Calculated properties

GGA-PBEsol gives Ag3F7Si [No. 8] a ΔE_f of -1.93 eV/atom.
PET-OMat-S (machine-learned potential) gives Mo3Ni [No. 223] (lattice fixed to that of Ta3Ni) a frequency of the lowest Γ-point optical mode (negative values denote imaginary frequencies) of 78.84 1/cm.
WC predicts that Mg2Pt [No. 140] (lattice fixed to that of Mg2Ni) has a mean density of states in a window of roughly ±0.2 eV centred on E_F of 0.242 states/eV per atom.
HSE predicts that Pd2InF8 [C2/m] (-0.5% uniaxial strain along [010]) has a calculated VBM–CBM gap of 0.00 eV.
r²SCAN predicts that Ra2Mg4Se5S [C2] has a directionally averaged hole effective mass (harmonic mean) of 0.438 m_e, a largest normal-mode wavenumber at the simulation cell's Brillouin-zone center of 297.8 1/cm and a formation energy referenced to the Immm phases of RaMg2S3 and RaMg2Se3 of 1.625 meV per atom.
optB86b-vdW+U predicts that Hg3Pb2Te5 [No. 119] (lattice fixed to that of Cd2Hg3Te5) has a calculated VBM–CBM gap of 0.29 eV.
LDA gives CuNiSrZn [No. 160] a V/N of 18.6 A^3/atom.
r²SCAN predicts that Ag6Zn [C2/m] has a mean density of states in a window of roughly ±0.2 eV centred on E_F of 0.267 states/eV per atom.
GGA-PBEsol predicts that NiSiTi [No. 129] (lattice fixed to that of ZrNiSi) has a mean density of states in a window of roughly ±0.2 eV centred on E_F of 0.625 states/eV per atom, a direction-averaged Drude plasma frequency of 2.330 eV, an intraband plasma frequency ω_p (E ∥ ab) of 2.541 eV, an intraband plasma energy for polarisation parallel to the c axis of 1.838 eV, an orientation-averaged ρλ product of 18.72 10⁻¹⁶ Ω m² and an in-plane ρ_0 × λ (⊥ c) of 15.33 10⁻¹⁶ Ω m².
rVV10 predicts that ordered HfSe2Br0.5Cl1.5 [No. 1] has a V/N of 26.1 A^3/atom.
LDA+U gives barium titanium oxide [No. 148] an average ε_∞ of 4.750, an orientationally averaged refractive index in the long-wavelength limit of 2.179 and an optical anisotropy Δn (n_e − n_o) of -0.129. Experiment gives BaTiO3 (P4mm) a refractive index of 2.4 (average) and a size of the birefringence of 0.064 (single crystal, at 600 nm). Experiment gives BaTiO3 (tetragonal perovskite, P4mm) an electronic permittivity of 5.3 (single crystal, ellipsometry).
LDA gives ordered In0.4Al0.6As0.2P0.8 [No. 160] (remark: doubtful: it includes the strain energy of another functional's geometry) a ΔE_f of -0.41 eV/atom.